DFT results

Q: What does HSE06 give for trigonal lead cadmium selenide (PbCdSe2) (P3m1, No. 156) (4 GPa)?
A: The V/N is 30.8 A^3/atom.

Task: estimate the HSE06 result for Na2Se (Pn-3m) (on the lattice of Ag2Se).
Answer: theoretical lowest direct band-gap energy E_dir 2.497 eV, orientationally averaged effective hole mass (harmonic average) 0.923 m0, C11 27.36 GPa, C12 44.80 GPa and C44 -7.25 GPa

Q: What does LDA give for cubic sodium vanadium telluride (Na3VTe4) (I-43m, No. 217)?
A: The theoretical bandgap is 0.00 eV.

Task: estimate the r2SCAN result for trigonal lithium manganese copper oxide (Li14MnCuO9) (P3, No. 143) ((0001) biaxial strain, ε = +1%) (remark: doubtful: the run may have ended in a false, metastable or unconverged electronic or spin state).
Answer: total magnetic moment per atom 0.20 μ_B/atom

Q: What does MACE-MPA-0 (machine-learned potential) give for rhombohedral Sc2SbAs (R-3m, No. 166)?
A: The V/N is 23.0 A^3/atom.

Q: What does PBEsol give for Ca2CdTe3 (Immm) (on the lattice of Ca2MgTe3)?
A: The average electron effective mass is 0.76 m0.

Task: estimate the r2SCAN+D3(BJ) result for rhombohedral ZrTeFI (R3m, No. 160).
Answer: formation enthalpy -1.95 eV/atom

As measured, unstrained Mg4Ta2O9 (P-3c1) has a volume of 10.82 Å³/atom (diffraction).
Q: What does PBEsol give for corundum-type Mg4Ta2O9 (P-3c1) (-2% biaxial strain in the (11-20) plane)?
A: The V/N is 10.5 A^3/atom.

Q: What does r2SCAN give for LiTiPO (Pmma)?
A: The mass density is 2.892 g cm⁻³, the mean NN distance is 2.086 Å, the lattice parameter along the a axis is 5.699 Å, the cell length b is 3.336 Å, the unit cell dimension c is 6.148 Å and the mean Ti-site bond distance (CN = 2) is 1.931 Å.

Task: estimate the SCAN result for monoclinic VMo2 intermetallic (P21/m, No. 11).
Answer: density of states within about 0.2 eV of the Fermi energy 0.606 states/eV per atom

Q: What does r2SCAN+rVV10 give for trigonal titanium zirconium tantalum selenide (TiZrTaSe6) (P3m1, No. 156)?
A: The density of states within about 0.2 eV of the Fermi energy is 0.364 states/eV per atom.

Q: What does TM give for YTiVIr2 (I-4m2)?
A: The density of states within about 0.2 eV of the Fermi energy is 0.766 states/eV per atom.

Task: estimate the TASK result for monoclinic Mg2Cd8S6TeSe3 (Pm, No. 6) (2 GPa).
Answer: average electron effective mass 0.22 m0

Task: estimate the r2SCAN0 result for rhombohedral yttrium gallium nitride (YGaN2) (R-3m, No. 166).
Answer: theoretical bandgap 3.59 eV

Task: estimate the PBEsol result for monoclinic AuCu5Sn6 intermetallic (C2/m, No. 12) (+6.75% [001]/[010] shear strain).
Answer: mean NN distance 2.575 Å, shortest Cu–X distance (X in the first shell) 2.483 Å and maximum distance from Cu to its first-shell neighbors 2.838 Å

Task: estimate the PBEsol result for B3 beryllium telluride (ε_[110] = -1.2%, uniaxial).
Answer: orientationally averaged effective hole mass (harmonic average) 0.282 m0, strain-induced change in total energy 1.181 meV/atom and applied uniaxial stress (σ > 0 for tension) -1.312 GPa

Task: estimate the LDA result for tetragonal TiNi6Ga intermetallic (P4/mmm, No. 123) (+3.6% [100]/[001] shear strain).
Answer: density of states within about 0.2 eV of the Fermi energy 0.787 states/eV per atom

Q: What does r2SCAN give for tetragonal Cu3Ag intermetallic (I4/mmm, No. 139) (same cell size and shape as Cu3In)?
A: The mean NN distance is 2.619 Å and the mean Ag-site bond distance (CN = 8) is 2.619 Å.

Task: estimate the rVV10 result for monoclinic C6H8N2O2S (P21/c, No. 14) (remark: doubtful).
Answer: orientationally averaged effective hole mass (harmonic average) 4.151 m0

Task: estimate the rev-vdW-DF2 result for trigonal scandium hafnium tantalum oxide (ScHfTaO6) (P-31c, No. 163) ((0001) biaxial strain, ε = -2.25%).
Answer: theoretical bandgap 3.70 eV

Q: What does r2SCAN give for monoclinic magnesium silver aluminum selenide (MgAgAlSe3) (Cm, No. 8)?
A: The mass density is 4.354 g cm⁻³, the mean NN distance is 2.449 Å, the lattice parameter along the a axis is 13.74 Å, the cell length b is 4.056 Å, the unit cell dimension c is 6.014 Å and the conventional unit cell angle β is 115.7 degrees.

Task: estimate the optB86b-vdW result for monoclinic zirconium tantalum tin sulfide (ZrTaSnS6) (Cm, No. 8) (remark: doubtful: it includes the strain energy of another functional's geometry).
Answer: formation enthalpy -1.12 eV/atom

Q: What does PET-MAD-S 1.6 (machine-learned potential) give for tetragonal V2Au3 intermetallic (I4/mmm, No. 139)?
A: The formation enthalpy is 0.00 eV/atom.

Task: estimate the HSE06 result for hexagonal vanadium gallium boride (V2GaB) (P63/mmc, No. 194).
Answer: V/N 12.2 A^3/atom